* rhombohedral InGa3AlP5 (indium gallium aluminum phosphide) (R3m): r2SCAN mean atomic volume 21.4 Å³/atom
* cubic trivanadium silicide, -2% uniaxial strain along [110]: MS-PBEl mean atomic volume 12.8 Å³/atom [lab value: unstrained V3Si (Pm-3n): volume = 13.24 Å³/atom (diffraction)]
* MgZn2S2Se (P3m1), +0.5% biaxial strain in the (0001) plane: PET-OMat-S (machine-learned potential) mean atomic volume 22.5 Å³/atom
* tetragonal B2NP (P-4m2), at 8 GPa: PBEsol mean atomic volume 8.3 Å³/atom
* AgAl3 (C2/c): r²SCAN+SOC mean atomic volume 16.4 Å³/atom
* YScZn2 (Fm-3m): PBEsol mean atomic volume 19.9 Å³/atom
* 9R-barium ruthenium trioxide, -1.2% uniaxial strain along [11-20]: PBEsol mean atomic volume 13.3 Å³/atom [lab value: unstrained BaRuO3 (R-3m): volume = 13.78 Å³/atom (diffraction)]
* trigonal TaV3C2N2 (P3m1): r2SCAN mean atomic volume 9.6 Å³/atom
* cubic Y3Zr intermetallic (Pm-3m): LDA mean atomic volume 26.8 Å³/atom
* orthorhombic LaLuSe3 (lanthanum lutetium selenide) (Pnma): PBEsol mean atomic volume 26.4 Å³/atom
* monoclinic MgHgZnTe3 (magnesium mercury zinc telluride) (Cm): r²SCAN+D3(BJ) mean atomic volume 31.9 Å³/atom
* orthorhombic CoMo3 intermetallic (Immm), +0.5% uniaxial strain along [001]: HSE06 mean atomic volume 14.7 Å³/atom
* tetragonal Au2Cu3 intermetallic (I4/mmm), at 6 GPa: OFR2 mean atomic volume 13.2 Å³/atom
* β-magnesium silver antimonide: optB88-vdW mean atomic volume 22.6 Å³/atom [lab value: MgAgSb (I-4c2): volume = 22.27 Å³/atom (diffraction)]
* tetragonal ReAlSi (rhenium aluminum silicide) (P4/nmm): PET-OMAD-S (machine-learned potential) mean atomic volume 13.5 Å³/atom
* trigonal ZnAl2SnO6 (zinc aluminum tin oxide) (P-3m1), +2.4% biaxial strain in the (0001) plane: MACE-MPA-0+D3(BJ) (machine-learned potential) mean atomic volume 11.3 Å³/atom